formula, symmetry, functional, calculated electronic band gap [eV], expt.
PbTa2V2O11, "R-3m, rhombohedral", DFT-HSE06, 4.14, "PbTa2V2O11 (Cm): band gap 2.24 eV (powder, UV-vis diffuse reflectance)"